First-principles data

LDA gives VSe5 (space group No. 63) (compare: elements) a volume in the local-density approximation of 21.97 A^3/atom, an energy of formation ΔE_f (DFT-LDA) of -0.348 eV atom⁻¹ and a largest magnetic moment on any atom from DFT-LDA of 0.00 μ_B.

LDA gives Al2CaO4 (space group No. 4) (compare: structure) a volume in the local-density approximation of 12.24 A^3/atom and an energy of formation ΔE_f (DFT-LDA) of -3.363 eV atom⁻¹. As measured, Al2CaO4 (P21/c) has a volume of 12.76 Å³/atom (diffraction). As measured, Al2CaO4 (orthorhombic) has a formation enthalpy of -2326 kJ/mol.

LDA gives Bi2Ca3Te6 (space group No. 166) (compare: mixture) a volume in the local-density approximation of 31.37 A^3/atom and an energy of formation ΔE_f (DFT-LDA) of -1.015 eV atom⁻¹.

LDA gives Sn2La (space group No. 65) (compare: mixture) a volume in the local-density approximation of 27.21 A^3/atom and an energy of formation ΔE_f (DFT-LDA) of -0.720 eV atom⁻¹.

LDA gives Cd2Ge2SbP3 (space group No. 5) (compare: mixture) a volume in the local-density approximation of 23.40 A^3/atom and an energy of formation ΔE_f (DFT-LDA) of -0.030 eV atom⁻¹.

LDA predicts that Ti8GeSi7 (space group No. 2) (compare: mixture) has a volume in the local-density approximation of 14.27 A^3/atom and an energy of formation ΔE_f (DFT-LDA) of -0.829 eV atom⁻¹.

LDA predicts that CuAg2SbTe4 (space group No. 121) (compare: mixture) has a volume in the local-density approximation of 29.29 A^3/atom and an energy of formation ΔE_f (DFT-LDA) of 0.041 eV atom⁻¹.

LDA predicts that ZnSc2N (space group No. 63) (compare: mixture) has a volume in the local-density approximation of 14.19 A^3/atom and an energy of formation ΔE_f (DFT-LDA) of -1.336 eV atom⁻¹.